DFT results

MACE-MPA-0 (machine-learned potential) gives Mg3Tm (Pm-3m, #221) a volume of 25 Å³/atom.

PBE predicts that ordered Zr0.5Ti0.5O2 (C2/m, #12) has a volume of 13 Å³/atom.

PBE predicts that ordered In0.75Ga0.25Te (I422, #97) has a volume of 32 Å³/atom.

PET-OMAD-S (machine-learned potential) predicts that AgAu2 (Immm, #71) has a volume of 17 Å³/atom.

PBEsol gives InGaAl10As12 (Amm2) a volume of 23 Å³/atom.

rev-vdW-DF2 gives rock-salt InP (Fm-3m) a volume of 21 Å³/atom. As measured, InP (F-43m) has a volume of 25.41 Å³/atom (diffraction).

MACE-MPA-0 (machine-learned potential) predicts that MnZn (Pm-3m) has a volume of 14 Å³/atom. Experimentally, it has a volume of 14.47 Å³/atom (diffraction).

PET-MAD-S 1.6 (machine-learned potential) gives CsBiF6 (R-3, #148) a volume of 19 Å³/atom. In the lab, it shows a volume of 18.78 Å³/atom (diffraction).

PBEsol predicts that ZrSiO4 (C2, #5) has a volume of 23 Å³/atom. In the lab, ZrSiO4 (I41/amd) shows a volume of 10.91 Å³/atom (diffraction).

PBE predicts that InGaAl2N4 (I-4, #82) has a volume of 12 Å³/atom.

vdW-DF-cx gives double perovskite Sr2CuWO6 (remark: doubtful) a volume of 12 Å³/atom. In experiments on it, the volume is 12.32 Å³/atom (diffraction).

PBEsol gives Au5As (R32, #155) a volume of 17 Å³/atom.

PBE+D3(BJ) predicts that SbAsNb2O8 (Pm, #6) has a volume of 15 Å³/atom.

PBE gives ordered Ge0.8Sn0.2 (Imm2, #44) a volume of 26 Å³/atom.

MACE-MPA-0 (machine-learned potential) gives HfZrSiGeO8 (I-4m2, #119) a volume of 12 Å³/atom.

r2SCAN gives Hf3CrN4 (P4/mmm, #123) a volume of 11 Å³/atom.